DFT results

* Li2MgSnTe4 (Pmn21): r2SCAN+rVV10 density 4.28 g/cm³, cohesive energy 3.08 eV/atom
* tetragonal lithium silver bromide LiAgBr₂ (No. 115): a learned potential, harmonic, on a structure that the potential relaxed and DFT didn't lowest optical phonon at Γ (negative if imaginary) by a learned potential 39 cm⁻¹, highest phonon at Γ without the LO shift by a learned potential 318 cm⁻¹, lowest phonon among the waves that double the cell (negative if imaginary) by a learned potential 19 cm⁻¹, most imaginary phonon (negative, or 0 if there is none) by a learned potential 0 cm⁻¹, top of the phonon spectrum by a learned potential 361 cm⁻¹, mean phonon frequency by a learned potential 142 cm⁻¹
* CdCl2-type cadmium(II) bromide (No. 166): r2SCAN+rVV10 volume 29 Å³/atom
* epsilon-dititanium nitride (No. 136): DFT (r2SCAN) volume 12 Å³/atom; vs measured: volume 12.37 Å³/atom (diffraction)
* monoclinic potassium copper vanadium oxide K₂CuVO₅ (No. 11): r2SCAN+rVV10 density 3.07 g/cm³, energy above competing phases 60 meV/atom, cohesive energy 4.72 eV/atom
* orthorhombic lithium hydroselenide (No. 40): DFT (r2SCAN) net moment 0.0 μB/atom
* α-lanthanum disulphide: r2SCAN+rVV10 with independent particles and HSE06's gap, where absorption reaches 1 per μm (remark: by direct transitions alone, 1.43 eV above the indirect gap) photon energy at which absorption reaches 1 per μm 2.70 eV
* RbLiCrO4 (P31c): DFT (r2SCAN) theoretical least direct gap 3.32 eV
* Ba2ZnSb2 (Ibam), temperature: 300: Boltzmann equation in PET-MAD, on a structure that the potential relaxed and DFT didn't mean lattice thermal conductivity at 300 K by the Boltzmann equation in a learned potential 1.15 W/(m K), lattice thermal conductivity in its best direction at 300 K by the Boltzmann equation in a learned potential 1.43 W/(m K), lattice thermal conductivity in its worst direction at 300 K by the Boltzmann equation in a learned potential 0.87 W/(m K), ratio of the best direction's lattice thermal conductivity to the worst's at 300 K by the Boltzmann equation in a learned potential 1.65, mean lattice thermal conductivity with one isotope of each element at 300 K by the Boltzmann equation in a learned potential 1.15 W/(m K), mean width of the phonons, as a share of their frequency, at 300 K by the Boltzmann equation in a learned potential 2.3 %
* trigonal Y-Zn-Al compound YZnAl (No. 164): DFT-LDA density 5.14 g/cm³, states at Fermi level 0.47 per eV per atom
* orthorhombic yttrium ruthenium silicide Y₂Ru₃Si₅ (No. 72): DFT (r2SCAN) density 6.37 g/cm³, energy above competing phases 8 meV/atom, cohesive energy 5.94 eV/atom, states at Fermi level 0.16 per eV per atom
* rhombohedral Nb₃CS₂ (No. 166): DFT (r2SCAN) energy of formation -1.0 eV/atom